Calculated properties

HSE06 with spin-orbit coupling run on AcTaO₄ in #88 finished: band gap with spin-orbit coupling in HSE06 = 6.53 eV, spin splitting at the valence edge in HSE06 = 0.000 meV, Rashba coefficient of the valence edge in HSE06 = 0.00 eV Å, spin splitting at the conduction edge in HSE06 = 0.000 meV, Rashba coefficient of the conduction edge in HSE06 = 0.00 eV Å, valley splitting of the valence edge in HSE06 = 0.000 meV
HSE06 with spin-orbit coupling run on defect chalcopyrite CdIn2Te4 in I-4 finished: band gap with spin-orbit coupling in HSE06 = 1.40 eV, split-off energy of the valence edge in HSE06 = 0.912 eV, spin splitting at the valence edge in HSE06 = 1 meV, Rashba coefficient of the valence edge in HSE06 = 0.17 eV Å, spin splitting at the conduction edge in HSE06 = 1 meV, Rashba coefficient of the conduction edge in HSE06 = 0.20 eV Å [measured: band gap 1.27 eV (optical absorption)]
HSE06 with spin-orbit coupling run on TlAuS₂ in #127 finished: band gap with spin-orbit coupling in HSE06 = 0.52 eV, spin splitting at the valence edge in HSE06 = 0.000 meV, Rashba coefficient of the valence edge in HSE06 = 0.00 eV Å, spin splitting at the conduction edge in HSE06 = 0.000 meV, Rashba coefficient of the conduction edge in HSE06 = 0.00 eV Å, valley splitting of the valence edge in HSE06 = 0.000 meV
HSE06 with spin-orbit coupling run on LiBa₂NpO₆ in #225 finished: band gap with spin-orbit coupling in HSE06 = 2.61 eV, spin splitting at the valence edge in HSE06 = 0.000 meV, Rashba coefficient of the valence edge in HSE06 = 0.00 eV Å, spin splitting at the conduction edge in HSE06 = 0.000 meV, Rashba coefficient of the conduction edge in HSE06 = 0.00 eV Å, valley splitting of the valence edge in HSE06 = 0.000 meV